Calculated properties

Crystal & Space group & Case & measured & Method & Remark & Result \\
\hline
RuSiY & P-6m2 & - & - & DFT-PBEsol & without LO-TO splitting & highest optical phonon frequency at Γ 378 cm^-1 \\
S2SeSr3 & P-3m1 & - & - & PET-OMat-S (machine-learned potential) & without LO-TO splitting & highest optical phonon frequency at Γ 247 cm^-1 \\
CaGa2Pt4Sr3 & C2 & - & - & DFT (r2SCAN) & - & average distance d_avg from Ca to the 15 nearest atoms 3.435 Å; average distance d_avg from Sr to the 15 nearest atoms 3.442 Å \\
O5Sc2Ti & Cmc2_1 & - & - & DFT-PBEsol & - & formation energy from the elements -3.35 eV per atom \\
Nb4CoIr3 & I4/mmm & - & - & MACE-MPA-0 (machine-learned potential) & - & formation energy from the elements -0.39 eV per atom \\
cubic AsB & - & -1.5% uniaxial strain along [001] & unstrained AsB (zinc blende, F-43m): highest zone-centre phonon 698 cm⁻¹ (single crystal, 294 K, Raman spectroscopy) & PBEsol+D3 & without LO-TO splitting & highest optical phonon frequency at Γ 708 cm^-1 \\
BAl3Sb4 & R3m & at 0.5 GPa & - & DFT (LDA) & - & calculated band gap 0.00 eV \\
Al3As2Ga2N3 & Imm2 & - & - & DFT (r2SCAN) & - & formation energy from the elements -0.61 eV per atom \\